{"compound": "triclinic Cr3OsS4", "space_group": "No. 2", "method": "HISS", "calculated band gap [eV]": 0.00}
{"compound": "hexagonal AlCu2Hf", "space_group": "No. 194", "method": "rev-vdW-DF2", "calculated band gap [eV]": 0.00}
{"compound": "trigonal AuInSb", "space_group": "No. 156", "method": "HSE06", "calculated band gap [eV]": 0.00}
{"compound": "tetragonal S4SeSn4", "space_group": "No. 87", "method": "HSE06", "calculated band gap [eV]": 0.00}
{"compound": "Pd2Au4In3", "system": "(001) film, about 8 Å thick (on the ordered crystal's own axes)", "method": "BEEF-vdW", "calculated band gap [eV]": 0.00}
{"compound": "tetragonal Ga2Y3Zn", "space_group": "No. 123", "system": "(110) face, thickness t = 9.9 Å", "method": "HSE12s", "calculated band gap [eV]": 0.00}
{"compound": "tetragonal LaPdRuSi2", "space_group": "No. 119", "method": "HSE06", "calculated band gap [eV]": 0.00}
{"compound": "tetragonal Al3Ru", "space_group": "No. 136", "method": "HSEsol", "calculated band gap [eV]": 0.47}
{"compound": "trigonal lithium hexafluorozirconate", "system": "(11-20) face, thickness t = 5.0 Å", "method": "HSE06", "calculated band gap [eV]": 8.72}
{"compound": "L10 RhV", "method": "HSE06", "calculated band gap [eV]": 0.00}
{"compound": "rhombohedral GeNiSr2", "space_group": "No. 160", "system": "(11-20) face, thickness t = 6.3 Å", "method": "HSE06", "calculated band gap [eV]": 0.00}
{"compound": "monoclinic Cr2FeSe4", "space_group": "No. 12", "system": "(010) face, thickness t = 7.2 Å", "method": "r2SCAN", "calculated band gap [eV]": 0.00}
{"compound": "TaAl6", "space_group": "I4/mmm", "system": "(101) surface, 8.4 Å film", "method": "PBEsol", "calculated band gap [eV]": 0.00}
{"compound": "α-WB", "space_group": "I41/amd", "method": "HSEsol", "calculated band gap [eV]": 0.00, "experiment": "band gap = 0 eV (a metal, no gap)"}
{"compound": "Ba5SSe4", "space_group": "Immm", "method": "HISS", "calculated band gap [eV]": 3.15}
{"compound": "tetragonal AlCaOY2", "space_group": "No. 123", "method": "HSE06", "calculated band gap [eV]": 0.00}
{"compound": "orthorhombic MgNiO3", "space_group": "No. 62", "system": "(100) face, thickness t = 10.2 Å", "method": "r2SCAN", "calculated band gap [eV]": 0.15}
{"compound": "tetragonal GaPtV", "space_group": "No. 107", "system": "(110) face, thickness t = 3.9 Å", "method": "HSE06", "calculated band gap [eV]": 0.00}
{"compound": "Ti3Ni4Ge2SnSi", "space_group": "Imm2", "method": "HSE06", "calculated band gap [eV]": 0.00}
{"compound": "trigonal AlAs2In", "space_group": "No. 156", "system": "(11-20) face, thickness t = 8.3 Å", "method": "HSE06", "calculated band gap [eV]": 2.15}
{"compound": "UOSe", "space_group": "P4/nmm", "system": "(100) surface, 5.7 Å film", "method": "MS0", "remark": "doubtful: so small a gap may close between the k-points", "calculated band gap [eV]": 0.04}
{"compound": "monoclinic GaLa4Sb", "space_group": "No. 15", "system": "(100) face, thickness t = 12.3 Å", "method": "HISS", "calculated band gap [eV]": 0.00}
{"compound": "Au2SnBi", "space_group": "Pmmn", "system": "(100) surface, 8.8 Å film", "method": "HSE06", "calculated band gap [eV]": 0.00}
{"compound": "CrB-type scandium monosilicide", "space_group": "No. 63", "system": "(100) face, thickness t = 7.9 Å", "method": "HSE06", "calculated band gap [eV]": 0.00, "experiment": "bulk ScSi (Cmcm): band gap = 0 eV (metallic, no gap)"}